Ba3Si6O9N4 in P3 was studied in r²SCAN, where its cell volume per atom equals 14.1 Å³/atom. MnCo3Ga4 in I4/mmm was studied in r²SCAN, where its cell volume per atom equals 12.3 Å³/atom. MoCu3Te4 in P-43m was studied in r2SCAN+rVV10, where its cell volume per atom equals 25.3 Å³/atom. Within r²SCAN, NaGaZrO4 in Pmc21 is found to have a cell volume per atom of 11.2 Å³/atom. Within r²SCAN, NaCaVO4 in Cmcm is found to have a cell volume per atom of 13.8 Å³/atom. When it is measured, the volume is 13.80 Å³/atom (diffraction). Within r2SCAN+rVV10, orthorhombic Bi2S3 is found to have a cell volume per atom of 25.1 Å³/atom. In experiments on Bi2S3 (Pnma), the volume is 25.35 Å³/atom (diffraction). Bi2Ag2Ac in P4/nmm was studied in r2SCAN+rVV10, where its cell volume per atom equals 28.0 Å³/atom. AlZn2AgTe4 in I-42m was studied in r2SCAN+rVV10, where its cell volume per atom equals 29.2 Å³/atom. Within r2SCAN+rVV10, orthorhombic BaSi2 is found to have a cell volume per atom of 28.9 Å³/atom. In the lab, BaSi2 (Pnma) shows a volume of 29.03 Å³/atom (diffraction). Within r²SCAN, NiHfY in Cmcm is found to have a cell volume per atom of 22.0 Å³/atom. Within r2SCAN+rVV10, GaCd2AgTe4 in I-42m is found to have a cell volume per atom of 32.3 Å³/atom. Within r²SCAN, TaZr3Si2 in Fmm2 is found to have a cell volume per atom of 18.4 Å³/atom. In3AgSb2Te2 in Fmm2 (no spin) was studied in r²SCAN, where its cell volume per atom equals 34.9 Å³/atom. ZnNiBa2 in Amm2 was studied in r²SCAN, where its cell volume per atom equals 34.7 Å³/atom. Within r²SCAN, Rh2AgZn3 in P4/mmm is found to have a cell volume per atom of 14.0 Å³/atom. Within r2SCAN+rVV10, AlYTe3 in Ama2 is found to have a cell volume per atom of 36.1 Å³/atom. Within r²SCAN, Nb2Ru3Pt3 in Pmmm is found to have a cell volume per atom of 14.9 Å³/atom. ReWTa2 in Fm-3m was studied in r²SCAN, where its cell volume per atom equals 16.5 Å³/atom. Within r2SCAN+rVV10, Y3GeN2 in P63/mmc is found to have a cell volume per atom of 17.5 Å³/atom. Bi4Sc5Se in R-3m was studied in r²SCAN, where its cell volume per atom equals 25.7 Å³/atom. CoMn8 in I4/mmm was studied in r²SCAN, where its cell volume per atom equals 14.0 Å³/atom. Fe2Mo3O12 in Pbcn was studied in r2SCAN+U, where its cell volume per atom equals 16.6 Å³/atom. Within r²SCAN, Sc2In in P63/mmc is found to have a cell volume per atom of 23.0 Å³/atom. Er4AgAl12 in Im-3m was studied in r²SCAN, where its cell volume per atom equals 18.7 Å³/atom. Ag3GaP2O8 in C2/m was studied in r²SCAN, where its cell volume per atom equals 11.8 Å³/atom. CdSiAsP in I212121 was studied in HSE, where its cell volume per atom equals 22.6 Å³/atom. Within r²SCAN, Ti4SiC2 in P63/mmc is found to have a cell volume per atom of 13.0 Å³/atom. Within r²SCAN, Ir6Zr2B in Fm-3m is found to have a cell volume per atom of 14.6 Å³/atom. AlSr3As3 in Cmce was studied in r2SCAN+rVV10, where its cell volume per atom equals 28.4 Å³/atom. Measurements on it find a volume of 28.48 Å³/atom (200 K, diffraction). ordered Hf0.2Zr0.8N in I4/m was studied in r²SCAN, where its cell volume per atom equals 12.0 Å³/atom. Within r²SCAN, YZr4N4 in C2/m is found to have a cell volume per atom of 14.0 Å³/atom. Within r²SCAN, Ta3Zr2Ge4 in Pnma is found to have a cell volume per atom of 17.4 Å³/atom.